DFT results

valentinite (antimony(III) oxide), uniaxially strained by -2.25% along [001], zero transverse strain by PET-MAD-S 1.6 (machine-learned potential) → E_strain 2.839 meV atom⁻¹, longitudinal stress in uniaxial tension (+) or compression (−) -2.410 GPa
Fe6Ga2N (iron gallium nitride) [Fm-3m, cubic] by mTASK → DOS near EF (about ±0.2 eV) 0.772 states/eV per atom, spin polarisation near the Fermi level -42.57 %, highest spin moment of any atom 2.802 μ_B
WMoIr2Co4 [Amm2] by PET-OMat-S (machine-learned potential) → E_f -0.17 eV/atom
La2Zn5Al3 [P-4m2], at 4.5 GPa by SOGGA (remark: doubtful) → DOS near EF (about ±0.2 eV) 0.379 states/eV per atom
Al6P3AsSb2 [P3m1, trigonal], at the lattice parameters of Ga6P3AsSb2 by r2SCAN+D4 → theoretical minimum direct band gap 1.017 eV
La2Al2Pb3Ge [P3m1], -1.6% uniaxial strain along [11-20] by PET-OMAD-S (machine-learned potential) → mean atomic volume 27.6 Å^3/atom
Ta [Im-3m], -0.5% biaxial strain in the (111) plane by PET-MAD-S 1.6 (machine-learned potential) → mean atomic volume 18.0 Å^3/atom [observed: unstrained Ta (Im-3m): volume = 18.01 Å³/atom (diffraction)]
WVRe2Te8 (tungsten vanadium rhenium telluride) [Imm2, orthorhombic] by rev-vdW-DF2 (remark: doubtful: the average over energy may be far from the value at the Fermi level itself, and can even change the other way) → DOS near EF (about ±0.4 eV) 0.632 states/eV per atom
NaLi2LaP2 (sodium lithium lanthanum phosphide) [P-3m1, trigonal] by PET-OMAD-S (machine-learned potential) → Voigt–Reuss–Hill shear modulus 38.45 GPa, Young's modulus E in the Hill approximation 91.60 GPa, elastic constant C11 110.7 GPa, elastic constant C12 26.20 GPa, elastic constant C13 25.76 GPa, elastic constant C33 75.15 GPa
Hg3BeS2Te2 [R3m, rhombohedral] by SG4 → lowest Γ-point phonon frequency excluding acoustic modes (imaginary reported as negative) 13.14 cm^-1
PN2Cl5 [P1, triclinic] by r2SCAN+D4 (remark: doubtful) → directional harmonic mean hole mass ⟨1/mh*⟩⁻¹ 5.311 m0
TiHf2NbO8 (titanium hafnium niobium oxide) [Cm, monoclinic], -2.4% [001] uniaxial strain by DFT-r2SCAN (remark: doubtful: the average over energy may be far from the value at the Fermi level itself, and can even change the other way) → DOS near EF (about ±0.4 eV) 0.513 states/eV per atom